Calculated properties

## potassium iron disulfide (KFeS2) (space group Pbca)
DFT (r2SCAN) results
largest atomic moment: 3.38 μB
magnetisation: 0.00 T
lead of parallel spins over the best other order: -539 meV per magnetic atom
experimental value: KFeS2 (C2/c): ordered moment 2.43 μB (for Fe, moment 13 deg from chain axis)

## Nb8O7Tc4V2 (space group P4/mmm)
DFT (r2SCAN) results
largest atomic moment: 0.76 μB
magnetisation: 0.00 T
size of the spin polarisation at Fermi level: 0.00 %
lead of parallel spins over the best other order: -62 meV per magnetic atom

## A15 IrTi3
DFT (r2SCAN) results
largest atomic moment: 0.34 μB
magnetisation: 0.07 T
size of the spin polarisation at Fermi level: 1 %
lead of parallel spins over the best other order: -4.1 meV per magnetic atom

## orthorhombic YFO (space group Pnma)
r2SCAN+U results
largest atomic moment: 3.94 μB
magnetisation: 0.00 T
lead of parallel spins over the best other order: -206 meV per magnetic atom
experimental value: saturation magnetisation 0.0106 T (orthorhombic perovskite, 293 K, canted magnetic structure)

## cupric tungstate (CuWO4) (space group P-1)
r2SCAN+U results
remark: the magnetic order is undecided
largest atomic moment: 0.77 μB
magnetisation: 0.04 T
lead of parallel spins over the best other order: -0.3 meV per magnetic atom
experimental value: CuWO4 (triclinic cuproscheelite, P-1): ordered moment 0.67 μB (for Cu)

## Ca3Ge4Sc (space group Pmm2)
DFT (r2SCAN) results
remark: the magnetic order is undecided
largest atomic moment: 0.20 μB
magnetisation: 0.00 T
size of the spin polarisation at Fermi level: 0.00 %
lead of parallel spins over the best other order: -14 meV per magnetic atom

## CuMn3Te4 (space group P-43m)
DFT (r2SCAN) results
largest atomic moment: 4.36 μB
magnetisation: 0.69 T
size of the spin polarisation at Fermi level: 100 %
lead of parallel spins over the best other order: 17 meV per magnetic atom

## Bi3Lu4 (space group I-43d)
r2SCAN+rVV10 results
largest atomic moment: 0.34 μB
magnetisation: 0.17 T
size of the spin polarisation at Fermi level: 5 %
lead of parallel spins over the best other order: 25 meV per magnetic atom

## beta-manganese monoselenide
DFT (r2SCAN) results
largest atomic moment: 4.25 μB
magnetisation: 0.00 T
lead of parallel spins over the best other order: -137 meV per magnetic atom

## O27Pt8Y8 (space group P-4m2)
DFT (r2SCAN) results
largest atomic moment: 0.03 μB
magnetisation: 0.02 T
size of the spin polarisation at Fermi level: 26 %

## Ge2LiMn3Te6 (space group C2/m)
DFT (r2SCAN) results
largest atomic moment: 4.39 μB
magnetisation: 0.54 T
size of the spin polarisation at Fermi level: 100 %
lead of parallel spins over the best other order: 35 meV per magnetic atom

## Cu3O7Pb2Pd (space group P2/m)
DFT (r2SCAN) results
largest atomic moment: 0.56 μB
magnetisation: 0.00 T
lead of parallel spins over the best other order: -58 meV per magnetic atom